Computed values

crystal	symmetry	case	method	result	lab value
NbS2 (niobium disulfide)	R-3m	(0001)-plane biaxial strain: -1.2%	r2SCAN+D3(BJ)	unit-cell edge length a 3.330 Å; length of lattice vector c 18.22 Å; mass per unit volume 4.472 g/cm³; average nearest-neighbor distance 2.466 Å; d_min(S–first shell) 2.466 Å; first-shell S bond distance (max.) 2.466 Å	unstrained NbS2 (phase not stated): density 4.4 g/cm³
2H-CuGaO2	P63/mmc	-	GW (G0W0 from PBEsol)	calculated direct band gap 3.025 eV	CuGaO2 (Pna21): band gap 1.47 eV (powder, diffuse reflectance absorption edge)